Computed values

WC gives Ni₃Pt₂Mn in P4/mmm a magnetization M of 1.00 Bohr magnetons per atom.
DFT (LDA) gives AgCuIn in P3m1 an average volume per atom of 16.6 Å³ per atom.
MACE-MPA-0+D3(BJ) (machine-learned potential) gives HfZrCl₈ in P2 a bulk modulus K of 14 GPa.
DFT-PBEsol predicts that CrHfCN in P4/mmm has an electronic density of states near the Fermi level (within about 0.2 eV) of 0.490 states/eV per atom, a mean carrier speed at the Fermi energy of 3.772 10⁵ m/s, a spin polarisation in the vicinity of the Fermi level of 46.43 %, an arithmetic mean of the Voigt and Reuss shear moduli of 167.9 GPa, a Young's modulus E in the Hill approximation of 412.2 GPa and a second-order elastic constant C11 of 510.5 GPa.
HSE06@PBE predicts that WMoO₆ in P2₁/m (+1% biaxial strain in the (001) plane) has a calculated band gap E_g of 1.76 eV.
PW91 gives Mg3ZnO4 in Pm-3m (remark: doubtful: it includes the strain energy of another functional's geometry) a relative energy E_rel (reference: P4/mmm structure) of -2.81 meV/atom.
DFT-PBEsol predicts that ScTlMo₂O₈ in P3̄m1 (+1.2% uniaxial strain along [0001]) (remark: doubtful) has an electron band mass of 1.32 m₀.
DFT-r2SCAN gives rock-salt InP in Fm-3m (remark: doubtful) a mean carrier speed at the Fermi energy of 7.122 10⁵ m/s.
DFT-PBEsol predicts that CoPtPd in P3m1 has an electronic density of states near the Fermi level (within about 0.2 eV) of 1.054 states/eV per atom, a mean carrier speed at the Fermi energy of 3.828 10⁵ m/s, a spin polarisation in the vicinity of the Fermi level of -63.63 % and a max. atomic spin moment m_s of 1.964 μ_B.
rigid-ion Morse (force field) gives HT-clinoenstatite MgSiO₃ (+1% uniaxial strain along [100]) an average volume per atom of 11.1 Å³ per atom. When unstrained MgSiO3 (Pbca) is measured, the volume is 10.41 Å³/atom (diffraction).
SevenNet-0 (machine-learned potential) predicts that HfVN2 in P-6m2 has a minimum optical phonon frequency ω_min at the Γ point (imaginary modes negative) of 104.6 cm^-1.
optB88-vdW predicts that Sn₄S₂SeTe in C2/m has an average volume per atom of 27.5 Å³ per atom.
DFT (LDA) predicts that La₂O₃ in P3̄m1 (+2.4% biaxial strain in the (10-10) plane, other dimensions held) has a strain energy of 14.05 meV/atom and a ⟨σ_∥⟩ (tension positive) of 6.013 GPa.
DFT-r2SCAN gives ZnB₄Sn in Pmmm (at 4 GPa) an average volume per atom of 10.3 Å³ per atom.
DFT (LDA) predicts that InGa₃N₄ in Cm (-0.5% biaxial strain in the (100) plane) has a reciprocal of the direction-averaged inverse hole effective mass of 0.287 m₀.
HSE06@PBE gives HfSiC₂ in P6₃mc (at 5 GPa) a calculated band gap E_g of 1.75 eV.